Calculated properties

DFT (PBE) predicts that ordered ScTa0.5Nb0.5Se3 (R3) has a cell volume per atom of 22.6 A^3/atom.

DFT (PBEsol) gives La3TiAl2O9 (Cmmm) a cell volume per atom of 11.2 A^3/atom.

DFT (PBE) gives MoAl2 (P4/mmm) (-0.75% biaxial strain in the (001) plane) a cell volume per atom of 18.9 A^3/atom.

PET-OMat-S (machine-learned potential) gives V2WCN2 (Amm2) a cell volume per atom of 9.4 A^3/atom.

vdW-DF-cx gives tin(IV) oxide (I4/m) (-1.6% uniaxial strain along [001]) a cell volume per atom of 15.6 A^3/atom. In the lab, unstrained SnO2 (P42/mnm) shows a volume of 11.91 Å³/atom (diffraction).

PET-OMat-S (machine-learned potential) gives LiNb2AgO6 (R32) a cell volume per atom of 11.9 A^3/atom.

DFT (r2SCAN) gives Cu3In4 (I4/mmm) (-1.5% biaxial strain in the (100) plane) a cell volume per atom of 19.0 A^3/atom.

DFT (PBE) gives ordered WGe0.5Si1.5 (Imma) a cell volume per atom of 14.1 A^3/atom.

PET-OMat-S (machine-learned potential) predicts that PtCu3Al8 (C222) (+0.75% biaxial strain in the (001) plane) has a cell volume per atom of 15.4 A^3/atom.

PET-OMAD-S (machine-learned potential) gives MgScGaSnN4 (Pm) (+1.2% biaxial strain in the (100) plane) a cell volume per atom of 13.5 A^3/atom.

PET-OMat-S (machine-learned potential) predicts that ordered In0.75Ga0.25P (Cm) (+0.75% biaxial strain in the (001) plane) has a cell volume per atom of 25.2 A^3/atom.

DFT (PBE) predicts that MnFeSe2 (P-3m1) (-2.4% uniaxial strain along [0001]) has a cell volume per atom of 16.5 A^3/atom.